First-principles data

- CdGaSbSe (R3m, rhombohedral): HSE06 average volume per atom 29.0 Å^3/atom
- CaCo2SiGe (I4mm, tetragonal): vdW-DF-cx average volume per atom 15.2 Å^3/atom
- ZnHg4Se5 (I-4): HISS+SOC average volume per atom 27.2 Å^3/atom
- FeB2 (P63/mmc, hexagonal): OFR2 average volume per atom 7.5 Å^3/atom [measured: FeB2 (P6/mmm): volume 8.12 Å³/atom (diffraction)]
- BeZn2CdS4 (P-42m, tetragonal): SCAN average volume per atom 19.3 Å^3/atom
- CdHg3ZnS5 (Imm2, orthorhombic), external pressure of 2 GPa: LDA average volume per atom 22.7 Å^3/atom
- LaZrAs2 (R-3m, rhombohedral): rMS-RPBEl average volume per atom 24.2 Å^3/atom
- CoGeSi (P21/m, monoclinic): AM05 average volume per atom 13.3 Å^3/atom
- TlLiCa3O4 (Cm, monoclinic): r2SCAN average volume per atom 16.5 Å^3/atom
- Pb4CdSe2Te3 (R3m, rhombohedral): GFN1-xTB (tight binding) average volume per atom 28.2 Å^3/atom
- In4AlP4Bi (Imm2): r2SCAN average volume per atom 26.7 Å^3/atom
- Rh2O3(II)-type Ga2O3, under biaxial strain of -0.5% in the (010) plane: PBEsol average volume per atom 9.4 Å^3/atom [measured: unstrained Ga2O3 (C2/m): volume 10.44 Å³/atom (273 K, diffraction)]
- ZrTeS4 (P2/m, monoclinic): r²SCAN+rVV10 average volume per atom 23.8 Å^3/atom
- Ti3MoNi2 (P4/mmm, tetragonal): PET-OMat-S (machine-learned potential) average volume per atom 14.4 Å^3/atom
- Ta3W2 (I4/mmm, tetragonal): r2SCAN average volume per atom 17.0 Å^3/atom
- NbMoSSe3 (P3m1, trigonal): HSE06+D3(BJ) average volume per atom 19.0 Å^3/atom
- CrPt5 (P4/mmm, tetragonal): MACE-MPA-0 (machine-learned potential) average volume per atom 15.1 Å^3/atom
- CsNaC2 (Pmmn): PBEsol average volume per atom 22.7 Å^3/atom
- HfTi3Mo2Pt2 (I4mm, tetragonal): rev-vdW-DF2 average volume per atom 16.1 Å^3/atom
- NaBa2AgBr6 (R3, rhombohedral), external pressure of 2 GPa: AM05 (remark: doubtful: it relaxed to a cell whose proportions differ from the given one's by over 8%) average volume per atom 31.1 Å^3/atom
- PtMgIn (F-43m, cubic): PET-OMat-S (machine-learned potential) average volume per atom 21.7 Å^3/atom
- Fe2Pd4CuPt (Cmmm), at 16 GPa: MACE-MPA-0 (machine-learned potential) average volume per atom 13.4 Å^3/atom
- CdSiN2 (I-4m2): r2SCAN average volume per atom 19.2 Å^3/atom
- Hf3CN2 (P-3m1, trigonal): PBEsol average volume per atom 11.7 Å^3/atom
- CaCuRuSi2 (I-4m2, tetragonal): HSE06 average volume per atom 16.4 Å^3/atom
- ScGaAl2N4 (Cmmm, orthorhombic): r2SCAN average volume per atom 9.4 Å^3/atom
- HfVInN (P-3m1): mBEEF average volume per atom 14.8 Å^3/atom
- CoPb2 (I4/mcm, tetragonal): LDA average volume per atom 19.6 Å^3/atom
- Ta3W6NbMo2 (Immm, orthorhombic): HSEsol average volume per atom 16.0 Å^3/atom
- BaSr2Bi2 (P-3m1, trigonal): revPBE0 average volume per atom 45.7 Å^3/atom
- H3SBr (R3m, rhombohedral): r²SCAN+D3(BJ) (remark: doubtful: it relaxed to a cell whose proportions differ from the given one's by over 8%) average volume per atom 15.0 Å^3/atom
- TiRh2Al3 (P4/mmm): HISS average volume per atom 13.9 Å^3/atom